First-principles data

PET-OMat-S (machine-learned potential) gives orthorhombic Fe₂Ni (#63) a formation energy per atom of 0.01 eV atom⁻¹.
SOGGA11 predicts that hexagonal yttrium monocarbide (#187) has a formation energy per atom of 0.21 eV atom⁻¹.
vdW-DF3-opt2 gives rhombohedral dicalcium nitride (#166) a formation energy per atom of -0.93 eV atom⁻¹.
HSE predicts that trigonal Ga₂Al₄As₃Sb₃ (#156) has a formation energy per atom of -0.37 eV atom⁻¹.
LDA gives Pb3Zn3SeTe5 (Cm) (remark: doubtful: it includes the strain energy of another functional's geometry) a formation energy per atom of -0.23 eV atom⁻¹.
GGA-PBEsol predicts that Ti2RhNi8 (C2/m) has a formation energy per atom of -0.34 eV atom⁻¹.
Experimentally, YSn3 (Pm-3m) has a formation enthalpy of -209.2 kJ/mol, or -0.5421 eV/atom (calorimetry). TM gives YSn3 (I4/mmm) (remark: doubtful: it includes the strain energy of another functional's geometry) a formation energy per atom of -0.56 eV atom⁻¹.
r²SCAN predicts that Hf2InN (R3m) has a formation energy per atom of -1.17 eV atom⁻¹.
HSE gives orthorhombic ordered TaGa₀.₇₅Al₀.₂₅ (#25) a formation energy per atom of -0.29 eV atom⁻¹.
LDA predicts that hexagonal Bi₂CN₂O₂ (#194) (remark: doubtful: it includes the strain energy of another functional's geometry) has a formation energy per atom of -0.66 eV atom⁻¹.
PET-OMat-S (machine-learned potential) predicts that monoclinic Zr₆Si₂BC (#12) has a formation energy per atom of -0.74 eV atom⁻¹.
LDA predicts that orthorhombic YInPt₂O₇ (#74) (remark: doubtful: it includes the strain energy of another functional's geometry) has a formation energy per atom of -1.96 eV atom⁻¹.